Computed values

| Compound | Symmetry | Case | Theory | Remark | Result | lab value |
|---|---|---|---|---|---|---|
| eta2-AlCu | - | - | PET-MAD-S 1.6 (machine-learned potential) | - | average volume per atom 13.7 Å3/atom | volume = 14.03 Å³/atom (diffraction) |
| LaFeO3 (lanthanum ferrite) | R-3c | at p = 3 GPa | DFT (LDA) | - | density of electronic states g(E) within roughly 0.2 eV on either side of the Fermi level 0.467 states/eV per atom; spin polarization ratio near the Fermi energy -64.45 %; largest atomic spin magnetic moment 2.800 Bohr magnetons | LaFeO3 (Pnma): ordered moment = 4.4 μB (for Fe, at 110 K, by neutron diffraction, on a polycrystal) |
| cubic perovskite magnesium zirconate | - | - | DFT-r2SCAN | - | electron effective mass m* 0.30 m_0 | - |
| LiAgH2O2 | Pma2 | - | SevenNet-0 (machine-learned potential) | doubtful: it relaxed to a cell whose proportions differ from the given one's by over 8% | min. optical phonon freq. at Γ (imag. as negative) 43.99 cm^-1 | - |
| Cs2AgAsBr6 | P4/mmm | - | PET-MAD-S 1.6 (machine-learned potential) | - | arithmetic mean of the Voigt and Reuss shear moduli 12.26 GPa; aggregate Young's modulus Y (VRH) 31.41 GPa; c11 52.12 GPa; c12 19.14 GPa; c13 11.81 GPa; c33 33.13 GPa | - |
| CaPb3 | Pm-3m | - | DFT (LDA) | - | average volume per atom 27.5 Å3/atom | volume = 29.25 Å³/atom (diffraction) |
| Ti2ZrWSi4 | Pm | - | PET-OMat-S (machine-learned potential) | - | arithmetic mean of the Voigt and Reuss shear moduli 92.98 GPa; aggregate Young's modulus Y (VRH) 233.7 GPa | - |
| SnPb4SSe4 | I4mm | ε_[100] = -0.5%, uniaxial | rev-vdW-DF2 | - | lattice constant c 30.50 Å; crystallographic density Dx 7.587 g/cc; average nearest-neighbor distance 3.016 Å; min. Pb–1NN distance 2.964 Å; distance from lead to the furthest atom in its first coordination sphere 3.161 Å; mean lateral strain ε_lat 0.163 % | - |
| TaNbN2 | Pmma | uniaxial ε_[010] = +1%, ε⊥ = 0 | PET-OMat-S (machine-learned potential) | - | strain energy per atom 1.806 meV per atom; tension-positive uniaxial stress 5.318 GPa | - |
| SeS2 | C2 | - | GW (G₀W₀@PBE) | - | calculated band gap 2.17 eV | - |
| CaLa2SnO6 | R-3 | at p = 3 GPa | DFT-PBEsol | - | calculated minimum vertical band gap 4.569 eV | - |
| rock-salt InN | Fm-3m | - | GFN1-xTB (tight binding) | - | bulk modulus K 126 GPa | bulk modulus = 163 GPa (rock-salt, high-pressure phase, zero-pressure value, energy-dispersive XRD) |
| Pb2Ge2C | Cm | - | DFT-PBE | - | average volume per atom 24.0 Å3/atom | - |
| Mn4Co4CN | P4/mmm | - | DFT-r2SCAN | doubtful | average volume per atom 11.4 Å3/atom | - |
| Hf2VN3 | Immm | spins ferromagnetic | DFT-r2SCAN | doubtful: it includes the strain energy of another functional's geometry | E_form -1.70 eV atom⁻¹ | - |
| BaHfS2 | R3m | - | DFT-PBEsol | - | density of electronic states g(E) within roughly 0.2 eV on either side of the Fermi level 0.600 states/eV per atom; avg. Fermi velocity vF 1.973 10⁵ m/s | - |
| Ti5SnP6 | C2/m | - | DFT-r2SCAN | - | density of electronic states g(E) within roughly 0.4 eV on either side of the Fermi level 0.497 states/eV per atom | - |
| FePtNi6 | Pmm2 | - | DFT-PBEsol | - | net spin moment 0.85 μ_B/atom | - |
| La2Cl3Br3 | Pm | +3.6% [010]/[001] shear strain | PBE0 | - | calculated band gap 5.68 eV | - |
| HgBiO2 | P63/mmc | at 3 GPa | DFT-PBE | - | cell parameter a 3.592 Å; lattice constant c 13.90 Å; crystallographic density Dx 9.443 g/cc; average nearest-neighbor distance 2.294 Å; min. O–1NN distance 2.258 Å; distance from oxygen to the furthest atom in its first coordination sphere 2.405 Å | - |
| ScNbVMo | Pm | ε_[100] = +0.75%, uniaxial | DFT-PBE | - | cell parameter a 2.848 Å; lattice parameter b 4.443 Å; lattice constant c 5.501 Å; crystallographic density Dx 6.912 g/cc; average nearest-neighbor distance 2.707 Å; min. Sc–1NN distance 2.787 Å | - |
| Mn2BiBr | P3m1 | on the lattice of Mn2BiCl | DFT-PBE | - | net spin moment 0.00 μ_B/atom | - |
| Sn2GeSi | Pmm2 | - | PET-OMAD-S (machine-learned potential) | - | average volume per atom 27.6 Å3/atom | - |
| WMo3S3Se5 | P3m1 | - | DFT-PBE | - | hole effective mass mh* harmonically averaged over directions 1.124 m_0 | - |